Calculated properties

HSE06 run on ordered CdIn1.5Ga0.5O4 [R-3m] finished: calculated band gap = 2.59 eV
revTPSS run on ordered In0.75Al0.25P0.75Sb0.25 [R3m], under +3.38% shear between [0001] and [11-20] finished: calculated band gap = 0.00 eV
LDA run on NbNi2Al3 [P4/mmm] finished: calculated band gap = 0.00 eV
SOGGA run on Li3Tl [Fm-3m], under 1.5 GPa pressure finished: calculated band gap = 0.00 eV
r2SCAN+rVV10 run on C-type lutetium pyrosilicate finished: calculated band gap = 5.23 eV [expt.: optical gap 7.15 eV (10 K, exciton peak in synchrotron VUV luminescence excitation)]
r2SCAN run on PbCd2SeTe2 [Cm], uniaxial strain ε = +1.5% along [010] finished: calculated band gap = 1.59 eV
HSE06 run on Cd2Ga2O5 [R3m], keeping the Cd2In2O5 lattice finished: calculated band gap = 1.24 eV
rVV10 run on SbO2 (diantimony tetroxide) [C2/m] finished: calculated band gap = 1.73 eV [expt.: SbO2 (Pna21): band gap 3.26 eV (powder, UV-vis absorption at room temperature)]